Simulation summary

## GaAlNP (P-4m2)
vdW-DF3-opt1 results
volume per atom: 15.2 Å3/atom

## tetragonal NaCaAsO4 (I-4)
DFT (r2SCAN) results
ΔEf: -2.21 eV/atom

## Na3Br2Cl (Cmcm)
r²SCAN+D3(BJ) results
computed lowest direct bandgap: 5.129 eV

## hexagonal Ti3Co2Ni3 (P-62m)
DFT (PBEsol) results
elastic constant C33: 247.2 GPa
elastic constant C44: 71.67 GPa
ν_VRH: 0.344
longitudinal sound velocity vl (polycrystalline): 6.132 km s⁻¹
S-wave velocity of the polycrystalline material: 2.990 km s⁻¹
θD from the mean sound velocity: 432.5 K

## CH4 (I-43m), at 0.5 GPa
vdW-DF-C09 results
volume per atom: 8.1 Å3/atom

## monoclinic Zr2SnS6 (C2/m)
rVV10 results
ΔEf: -1.27 eV/atom

## monoclinic Ca2FeN2 (C2/m)
DFT (r2SCAN) results
remark: not the ground state
volume per atom: 15.2 Å3/atom

## MgS (P63mc)
DFT (r2SCAN) results
remark: without LO-TO splitting
maximum zone-center phonon frequency (no LO-TO splitting): 421 1/cm
lab value: MgS (Fm-3m): highest zone-centre phonon = 240 cm⁻¹ (infrared spectroscopy)

## Cd5SSe3Te (R3m), at 8 GPa
HSEsol results
remark: without LO-TO splitting
maximum zone-center phonon frequency (no LO-TO splitting): 327 1/cm

## orthorhombic GeSi5C6 (C222)
PET-OMAD-S (machine-learned potential) results
G_Hill: 167.4 GPa
Hill-averaged Young's modulus: 395.6 GPa
ν_VRH: 0.181
empirically estimated Vickers hardness: 25.28 GPa
longitudinal sound velocity vl (polycrystalline): 10.75 km s⁻¹
S-wave velocity of the polycrystalline material: 6.703 km s⁻¹

## CuAl3As2Se2 (P-4m2)
PBEsol+U results
hole effective mass (harmonic mean over directions): 0.298 m0

## tetragonal PtAl4Ge (P4/mmm)
DFT (r2SCAN) results
ρ(300 K): 23.4 micro-ohm cm

## tetragonal Ca3SbBr2Cl (P4/mmm)
r²SCAN+D3(BJ) results
ΔEf: -2.12 eV/atom

## orthorhombic Hf2Mo (Cmcm), [010] axis strained uniaxially by -1%
MACE-MPA-0 (machine-learned potential) results
volume per atom: 19.8 Å3/atom

## orthorhombic CuSiO3 (Pmma), (001) biaxial strain, ε∥ = +1%, ε⊥ = 0
PBEsol+DMFT results
remark: not the ground state
max. long-lived d moment (PM state): 0.858 μ_B
largest instantaneous d-shell moment m_inst: 0.938 μ_B

## cubic antiperovskite Sr3SnO, biaxially strained by +1.2% in the (001) plane
hybrid DFT (HSE06) results
energy difference ΔE with respect to the unstrained lattice: 2.704 meV/atom